formula & symmetry & case & functional & remark & result & observed \\
\hline
Ti2Nb2Ru & R-3m, rhombohedral & - & rev-vdW-DF2 & doubtful: the cell and its end members may not have kept one structure & excess enthalpy over a mechanical mixture of R-3m Ti4Ru and R-3m Nb4Ru 44.88 meV/atom & - \\
Pb2CdSn3S6 & C2/m & - & GGA-PBEsol & doubtful: the gap is so narrow that the bands may be inverted & hole eff. mass (directional harmonic avg.) 0.144 m0 & - \\
Sr3AsIBr2 & P4/mmm, tetragonal & - & HSEsol & - & bulk modulus B 32 GPa & - \\
Na2AuCoO4 & Cm, monoclinic & - & HSE12s & doubtful & hole eff. mass (directional harmonic avg.) 3.272 m0 & - \\
Pd7Te & Fm-3m & - & GGA-PBEsol & - & formation enthalpy -0.1 eV atom⁻¹ & - \\
CaO2 & Immm & - & HISS & - & calculated E_g 5.4 eV & - \\
WPt2Cu & P4/mmm, tetragonal & - & EAM (force field) & without LO-TO splitting & top zone-centre optical mode 200 cm-1 & - \\
Cd4SnS3Se2 & Imm2, orthorhombic & - & LDA & doubtful: it includes the strain energy of another functional's geometry & formation enthalpy -0.5 eV atom⁻¹ & - \\
SrRhSn & P4/nmm, tetragonal & - & r²SCAN & doubtful: the average over energy may be far from the value at the Fermi level itself, and can even change the other way & mean density of states in a window of roughly ±0.2 eV centred on E_F 0.782 states/eV per atom & - \\
copper aluminium diselenide & P42/m, tetragonal & - & GGA-PBEsol & - & ε_s 7 & CuAlSe2 (I-42d): static permittivity 8.28 (in the basal plane, polarised infrared reflectivity) \\
PtPd2Zn & Pmmm, orthorhombic & - & PET-MAD-S 1.6 (machine-learned potential) & - & formation enthalpy -0.4 eV atom⁻¹ & - \\
ordered Ba0.5Sr1.5Zn & P4mm, tetragonal & -1% strain applied along the [001] axis & r²SCAN & - & lowest Γ-point phonon frequency excluding acoustic modes (imaginary reported as negative) 30.85 cm-1 & - \\
K5H4F & R-3m, rhombohedral & [0001], [11-20] shear strain component = +3.6% & HSE & - & calculated E_g 4.5 eV & - \\
Ba3La & Cmmm, orthorhombic & - & LDA & - & cell volume per atom 46 A^3/atom & - \\
Ca4PSbO & I4mm & - & GGA-PBEsol & - & electron effective mass m* 0.24 m0 & - \\
NaRa2O6Br & Fm-3m & - & PET-MAD-S 1.6 (machine-learned potential) & - & speed of sound (longitudinal, polycrystalline) 4.369 km s⁻¹; transverse acoustic velocity v_T in polycrystalline form 2.587 km s⁻¹; θ_D^el 352.4 K & - \\
BaSbO3 & R3 & on the lattice of BaBiO3 & r²SCAN & without LO-TO splitting & top zone-centre optical mode 662 cm-1 & unstrained BaSbO3 (breathing-distorted cubic perovskite, Fm-3m): highest zone-centre phonon 672 cm⁻¹ (powder, Raman scattering) \\
Ni5Tl & Cmmm, orthorhombic & - & BLYP & - & cell volume per atom 13 A^3/atom & - \\
RuIr2Si2 & P-3m1, trigonal & - & PET-MAD-S 1.6 (machine-learned potential) & - & lowest Γ-point phonon frequency excluding acoustic modes (imaginary reported as negative) 125.4 cm-1 & - \\
VNb2 & I4/mmm, tetragonal & - & PBEsol+DMFT & - & largest long-lived d-shell local moment in the paramagnetic state 0.451 Bohr magnetons; largest instantaneous d-shell moment m_inst 1.916 Bohr magnetons; ratio of the quasiparticle effective mass to the band mass 1.264 & - \\
ordered CrTe0.75Se1.25 & R3, rhombohedral & - & GGA-PBEsol & - & net magnetic moment μ 0.7 μB/atom & - \\
ordered Si0.75Ge0.25TeI & P1, triclinic & - & HSE06+D3(BJ) & - & calculated E_g 1.5 eV & - \\
Rb2NaAuO & P4/mmm, tetragonal & - & r²SCAN & - & electron effective mass m* 0.38 m0 & - \\
MgScAuCu & F-43m, cubic & - & GGA-PBEsol & - & mean density of states in a window of roughly ±0.2 eV centred on E_F 0.567 states/eV per atom; mean magnitude of the group velocity on the Fermi surface 5.924 10⁵ m/s; Hill shear modulus 38.31 GPa; modulus of elasticity (Hill average) 101.8 GPa; elastic modulus C11 126.4 GPa; elastic modulus C12 84.85 GPa & - \\
BaMgS2 & Cmcm & - & r²SCAN & - & cell length a 4.145 Å; b 14.16 Å; length of lattice vector c 7.169 Å; theoretical density 3.563 g cm⁻³; average nearest-neighbor distance 2.622 Å & - \\
ZrAgAl2 & P4/mmm & - & optB88-vdW & - & formation enthalpy -0.4 eV atom⁻¹ & - \\
Pb2CdSe2Te & P-3m1, trigonal & - & r²SCAN & without LO-TO splitting & top zone-centre optical mode 149 cm-1 & - \\
γ-InSe & R3m & +4.5% shear strain between [1-100] and [0001] & rVV10 & - & lowest Γ-point phonon frequency excluding acoustic modes (imaginary reported as negative) 35.82 cm-1 & - \\
ordered Hf0.5Ti0.5O2 & P21/m, monoclinic & - & GGA-PBEsol & - & lowest Γ-point phonon frequency excluding acoustic modes (imaginary reported as negative) 62.07 cm-1 & - \\
GaAl2As3 & C2221 & - & GGA-PBEsol & - & cell volume per atom 23 A^3/atom & - \\
ordered Al0.5Ga0.5P0.375As0.5Sb0.125 & Pm, monoclinic & - & HSE & - & calculated E_g 1.3 eV & - \\
Cu2CrS4 & P-42m, tetragonal & - & BEEF-vdW & - & calculated E_g 0.2 eV & - \\